Computed values

At the AMSET without the carriers' screening of phonons (r2SCAN's bands fitted to HSE06's, with spin-orbit coupling) level, TlIn5S7 (#11) (temperature: 900, bands: hse06, carriers: holes, doping: 19) shows a Seebeck coefficient calculated with AMSET at 900 K and a hole concentration of 10¹⁹ cm⁻³ of 344 uV/K, a (S²σ)_max for hole doping (AMSET, T = 900 K) of 1.8 μW/(cm K²), a p-type PF_max (AMSET, best axis, 900 K) of 3.5 μW/(cm K²), an AMSET p-type PF_best/PF_worst at 900 K and the optimal doping for the best axis of 5.8 and a maximum p-type thermoelectric figure of merit at 900 K (assumed κ_L) of 0.15.
According to r2SCAN meta-GGA, PdTe2 (P-3m1) has a B_0 of 53 GPa. In experiments on it, the bulk modulus is 59 GPa (trigonal layered CdI2-type, powder, 300 K, high-pressure XRD).
At the r2SCAN meta-GGA level, ZnTiF6 (R-3) shows a B_0 of 20 GPa.
At the r2SCAN meta-GGA level, Y2O2(O2) (C2/m) shows a density of 5.21 g cm⁻³ and a decomposition energy ΔE_d (compound minus competing phases) of -2 meV/atom.
According to rev-vdW-DF2, alpha-quartz beryllium fluoride has a formation energy per atom of -3.4 eV per atom. As measured, it has a formation enthalpy of -1027 kJ/mol (298 K, Kubaschewski thermochemical tables).
According to HSE06, on the structure from r2SCAN+U, of the electrons alone, at long wavelengths, BiCoO(AsO4) (#2) has a Δn of 0.091 and a refractive index of 2.014.
According to r2SCAN meta-GGA, the (11-22) surface of AlB2-type ScB2 (P6/mmm) has a γ_surf of 2.7 J m⁻².
At the Boltzmann equation in r2SCAN+rVV10 level, Ga4SiSb2Te (#121) shows a Wigner coherence term as a fraction of the total lattice thermal conductivity at room temperature (r2SCAN, Boltzmann transport) of 0.53 %, a ratio of maximum to minimum directional lattice thermal conductivity at room temperature from the Boltzmann transport equation with the r2SCAN functional of 1.17, a minimum over directions of the lattice thermal conductivity κ_l at room temperature from r2SCAN Boltzmann transport of 11.93 W/m·K, a mean ratio of phonon line width to phonon frequency at room temperature (DFT-BTE, r2SCAN) of 0.63 % and an average κ_L at room temperature (BTE, r2SCAN) of 13.27 W/m·K.